## ScZnAlO4 (space group R3m)
PBE results
remark: doubtful: it includes the strain energy of another functional's geometry
formation energy: -2.75 eV atom⁻¹

## tantalum nitride (TaN) (space group P63mc)
CHGNet 0.3.0 (machine-learned potential) results
remark: doubtful: it relaxed to a cell whose proportions differ from the given one's by over 8%
V/N: 13.3 A^3/atom
observed: TaN (P6/mmm): volume = 11.28 Å³/atom (diffraction)

## PdPtNi2O4 (space group C2/m), -2.4% biaxial strain in the (100) plane
PBE results
average DOS within approximately ±0.2 eV of the Fermi level: 0.651 states/eV per atom

## RbTiV2O7 (space group P2/c)
PBE+U results
V/N: 13.6 A^3/atom

## Hg5STe4 (space group I4/mmm)
PBEsol results
remark: doubtful: it includes the strain energy of another functional's geometry
formation energy: -0.02 eV atom⁻¹

## Hf2ZrTiO8 (space group Cm), at 8 GPa
r2SCAN results
electron effective mass m*: 1.04 mₑ

## Na2Cr3TaO8 (space group R-3m)
PBE+U results
formation energy: -2.53 eV atom⁻¹

## Mo2Se3Te (space group Imm2), -1.5% biaxial strain in the (010) plane
MACE-MPA-0+D3(BJ) (machine-learned potential) results
V/N: 21.0 A^3/atom